| Compound | Symmetry | Theory | Volume [Å³ per atom] | lab value |
|---|---|---|---|---|
| tantalum pentoxide (Ta2O5) | #8 | MACE-MPA-0+D3(BJ) (machine-learned potential) | 13.0 | Ta2O5 (Pmmm): volume 12.73 Å³/atom (diffraction) |